Simulation summary

- Rb2PdH4 (I4/mmm): HSE calculated band gap 3.81 eV
- GeSi3C3Sn (Amm2, #38): HSE calculated band gap 0.00 eV
- Ga3B2NP4 (R3m, #160): HISS+SOC calculated band gap 0.80 eV
- alpha-Cr(311), slab thickness = 8.9 Å: GGA-PBEsol calculated band gap 0.00 eV [lab value: bulk Cr (Im-3m): band gap = 0 eV (a metal, no gap)]
- InAlNSb(11-20) (P3m1, #156), slab thickness = 3.9 Å: GGA-PBEsol calculated band gap 1.49 eV
- Y3Cu2Zn4(001) (C2/m, #12), slab thickness = 22.7 Å: HSE12s calculated band gap 0.00 eV
- BaPdGe2(11-20) (R-3m, #166), slab thickness = 4.3 Å: HSE calculated band gap 0.00 eV
- CoPtCu (I4mm), (100) surface, 6.7 Å film: HSE calculated band gap 0.00 eV
- K2HgCl4(010) (C2/m, #12), slab thickness = 6.2 Å: HSE calculated band gap 3.44 eV
- SrAg3Ga (I4mm), (100) surface, 4.7 Å film: HSE calculated band gap 0.00 eV
- NaO(010) (Immm, #71), slab thickness = 14.5 Å: GGA-PBEsol calculated band gap 1.51 eV
- Ca5Li (P-1, #2): GGA-PBEsol calculated band gap 0.00 eV
- TiW2 (I4/mmm, #139): HSE12s calculated band gap 0.00 eV
- Ti2AlC(11-20) (R3m, #160), slab thickness = 6.1 Å: HSE calculated band gap 0.00 eV [lab value: bulk Ti2AlC (MAX phase): band gap = 0 eV (metallic, no gap)]
- Sr2TaN3(001) (C2/c, #15), slab thickness = 18.7 Å: HSE calculated band gap 2.77 eV
- SrLa3Zn2(101) (P4/mmm, #123), slab thickness = 14.5 Å: HSE calculated band gap 0.00 eV
- FePt2Ni(100) (I-4m2, #119), slab thickness = 7.4 Å: HSE calculated band gap 0.00 eV
- AgCu2(11-20) (P3112, #151), slab thickness = 8.4 Å: HSEsol calculated band gap 0.00 eV
- Hg3ZnSe4 (I-42m): SCAN+rVV10 calculated band gap 0.00 eV
- Ti2Nb3N5 (C2/m, #12): HSEsol calculated band gap 0.00 eV
- MoRu3Ni2 (Amm2, #38): HSE calculated band gap 0.00 eV
- VGe2O6 (C2/c, #15): HSE (remark: doubtful) calculated band gap 2.63 eV
- ordered Cs2S0.5Se0.5 (R-3m, #166): r²SCAN calculated band gap 2.22 eV
- CrRu5Si4 (P4/mmm): HISS (remark: not the ground state) calculated band gap 0.00 eV
- SnGeSb4Te8 (C2/m), sheet, 2 layers: HSE06@PBE calculated band gap 0.68 eV
- Ca4AuAgN2 (Amm2), (010) surface, 7.0 Å film: HSE calculated band gap 0.22 eV
- SrZrO3(010) (C2/c, #15), slab thickness = 10.0 Å: optB88-vdW calculated band gap 3.09 eV
- Ag4Cu (C2/c), (001) surface, 9.2 Å film: vdW-DF calculated band gap 0.00 eV
- TiTaW(11-20) (P3m1, #156), slab thickness = 4.5 Å: vdW-DF calculated band gap 0.00 eV
- Zr2TiZn3(101) (P4/mmm, #123), slab thickness = 9.2 Å: DFT-LDA calculated band gap 0.00 eV
- Cu3AsSe4 (Pmm2, #25): HSE calculated band gap 0.00 eV [lab value: Cu3AsSe4 (I-42m): band gap = 0.88 eV (298 K)]
- In5GaAs2Sb4(100) (C2, #5), slab thickness = 6.7 Å: HSE calculated band gap 0.79 eV